Simulation summary

With rev-vdW-DF2, we obtain for Mn2Sb2Te5 (P-3m1, no. 164) ([1-100]–[0001] shear strain: +3%) a net magnetic moment μ of 1.08 μB per atom.
With DFT-PBEsol, we obtain for CdH2O2 (Cm, no. 8) a computed Eg (direct) of 1.645 eV.
With MACE-MPA-0 (machine-learned potential), we obtain for C3MoSi2 (Imm2, no. 44) (under uniaxial strain of -1.5% in the [100] direction) an energy relative to the unstrained structure of 2.253 meV atom⁻¹ and a σ (uniaxial, tension positive) of -4.214 GPa.
Calculations on Cu3Au-type MnPt3 (spins antiparallel between neighbouring (001) planes) with DFT-PBE yield an electronic density of states near the Fermi level (within about 0.4 eV) of 0.902 states/eV per atom, a largest single-site spin moment (m_max) of 3.675 μ_B and an energy relative to the FM-initialized state of 27.33 meV per Mn atom. As measured, MnPt3 (Pm-3m) has an ordered moment of 3.6 μB (for Mn, 77 K, neutron diffraction with magnetization).